DFT results

Au5BiO5 (space group C2/m, No. 12) | mBEEF | average DOS within approximately ±0.4 eV of the Fermi level: 0.333 states/eV per atom
Zn2MoO4 (space group C2/c, No. 15), +2.4% uniaxial strain along [010] | TASK | calculated minimum direct energy gap: 1.004 eV
Sc2Fe9Ga (space group P4/mmm) | DFT (LDA) | average DOS within approximately ±0.4 eV of the Fermi level: 1.184 states/eV per atom | spin polarisation in the vicinity of the Fermi level: -34.49 % | maximum local spin moment: 2.152 μ_B
Mg5Y (space group P6/mmm, No. 191) | BEEF-vdW | calculated energy gap: 0.00 eV
scandium sesquiselenide (space group Fddd, No. 70), +3% uniaxial strain along [001], other dimensions held | DFT (r2SCAN) (remark: doubtful) | electron effective mass: 0.48 m₀
lanthanum(III) oxide (space group Pnma, No. 62), -1% biaxial strain in the (100) plane | DFT (PBEsol) | volume per atom: 15.2 Å³ per atom; vs experiment: unstrained La2O3 (Ia-3): volume 18.62 Å³/atom (diffraction)
PbHg2SSe2 (space group P3m1, No. 156) | PET-OMat-S (machine-learned potential) (remark: without LO-TO splitting) | ω_max(Γ): 172 1/cm
HgScAu (space group P-62m, No. 189) | DFT (PBEsol) | bulk modulus K: 104 GPa
VMo5Si2 (space group P-4m2, No. 115), on the lattice of VMo5Ge2 | DFT (r2SCAN) | mean nearest-neighbor separation: 2.511 Å | mean distance between the silicon site and the 12 closest atoms: 2.742 Å
V5Ge (space group P-62m, No. 189) | DFT (r2SCAN) | volume per atom: 13.5 Å³ per atom
CrAu3 (space group Pm-3m, No. 221), +1% biaxial strain in the (001) plane | TM | calculated energy gap: 0.00 eV
MnZn3S2Te2 (space group R-3m, No. 166) | DFT (PBEsol) | average DOS within approximately ±0.2 eV of the Fermi level: 0.262 states/eV per atom | spin polarisation in the vicinity of the Fermi level: 6.10 % | maximum local spin moment: 4.259 μ_B